First-principles data

| compound | symmetry | system | theory | remark | result | experimental value |
|---|---|---|---|---|---|---|
| Ge2 Li2 O5 | Ccc2 | - | DFT-PBE | - | formation enthalpy -1.83 eV/atom | - |
| Y2CdSe4 | P3m1 | - | DFT-PBE | - | average volume per atom 34.1 Å³ per atom | - |
| Hf1 O7 Sc2 Si1 | Cm | - | SevenNet-l3i5 (machine-learned potential) | without LO-TO splitting | ω_max(Γ) 1005 cm^-1 | - |
| Ir2 Pb2 Tl1 | P-3m1 | - | DFT-PBEsol | - | total density of states (TDOS) at E_F 0.336 states/eV per atom | - |
| Bi1 Cl4 Na1 | - | freestanding sheet | PBEsol+D3 | - | valence band maximum below the vacuum level 7.47 eV | - |
| O5 Ti1 W1 | I4mm | - | DFT-PBEsol | - | effective mass of electrons 0.37 m0 | - |
| ordered Sn₀.₂₅Si₀.₂₅Ge₀.₅ | P31m | biaxially strained by +3% in the (0001) plane, cell otherwise fixed | DFT-PBEsol | - | mean density of states in a window of roughly ±0.4 eV centred on E_F 0.109 states/eV per atom; energy difference ΔE with respect to the unstrained lattice 19.79 meV/atom; average in-plane stress (tensile positive) 4.138 GPa | - |
| WVO4 | Cmmm | -2% biaxial strain in the (001) plane | r²SCAN+rVV10 | - | mean density of states in a window of roughly ±0.2 eV centred on E_F 0.576 states/eV per atom | - |
| L12 Mg₃In | Pm-3m | - | AM05 | - | softest optical mode frequency at q = 0 (negative if unstable) 129.5 cm^-1 | - |
| Ge1 Hf1 O8 Si1 Zr1 | I-4m2 | biaxially strained by +3.6% in the (001) plane, cell otherwise fixed | DFT-PBE | - | calculated band gap 4.23 eV | - |
| Mo2 Se8 Ta1 W1 | P-6m2 | - | GFN1-xTB (tight binding) | - | mean density of states in a window of roughly ±0.4 eV centred on E_F 0.280 states/eV per atom | - |
| rock-salt TaC | Fm-3m | - | SevenNet-0 (machine-learned potential) | without LO-TO splitting | ω_max(Γ) 353 cm^-1 | - |
| InGa2N3 | P3m1 | +3% biaxial strain in the (0001) plane, other dimensions held | GLLB-SC | - | effective mass of electrons 0.11 m0 | - |
| Al2 As1 B2 N3 | Pmm2 | - | PET-OMat-S (machine-learned potential) | - | formation enthalpy -0.55 eV/atom | - |
| Ca1 O24 Sr7 Zr8 | Pm-3m | - | rigid-ion Morse (force field) | - | average volume per atom 14.3 Å³ per atom | - |
| ordered CuS₀.₅Se₀.₅ | P3m1 | (0001) biaxial strain, ε = +1% | PET-OMat-S (machine-learned potential) | - | average volume per atom 18.9 Å³ per atom | - |
| Cu1 Li2 Na1 S2 | P-6m2 | - | DFT-PBEsol | - | lattice parameter along the a axis 4.191 Å; lattice parameter c 5.973 Å; ρ 3.007 g/cm3; average nearest-neighbor distance ⟨d_NN⟩ 2.553 Å | - |
| PdAu | R-3m | +2.4% biaxial strain in the (0001) plane | PET-MAD-S 1.6 (machine-learned potential) | - | average volume per atom 16.7 Å³ per atom | - |
| half-Heusler YPdBi | - | - | DFT-PBEsol | - | ρ 9.230 g/cm3; average nearest-neighbor distance ⟨d_NN⟩ 2.869 Å; lattice parameter along the a axis 6.626 Å; mean Pd-site bond distance (CN = 8) 2.869 Å | a = 6.638 Å (half-Heusler C1b, powder XRD) |
| Li2 Mg1 Mn3 O8 | R-3m | - | DFT-PBE | - | average volume per atom 10.1 Å³ per atom | - |
| PdSi | Pm-3m | at 1.5 GPa | DFT-PBE | - | mean density of states in a window of roughly ±0.2 eV centred on E_F 0.366 states/eV per atom; average v_F 8.823 10⁵ m/s | - |
| O8 Ta2 Ti1 Y1 | C2 | - | PBE0+D3(BJ) | - | maximum local spin moment 0.761 μ_B | - |
| CuPt-ordered GaP₀.₅As₀.₅ | - | biaxially strained by +2.25% in the (0001) plane, cell otherwise fixed | PET-MAD-S 1.6 (machine-learned potential) | - | energy difference ΔE with respect to the unstrained lattice 11.29 meV/atom; average in-plane stress (tensile positive) 3.584 GPa | - |
| Cl1 Mn2 N1 | P3m1 | - | DFT-PBEsol | - | mean density of states in a window of roughly ±0.2 eV centred on E_F 0.802 states/eV per atom; average v_F 1.862 10⁵ m/s; spin polarisation near the Fermi level 63.21 %; maximum local spin moment 2.931 μ_B | - |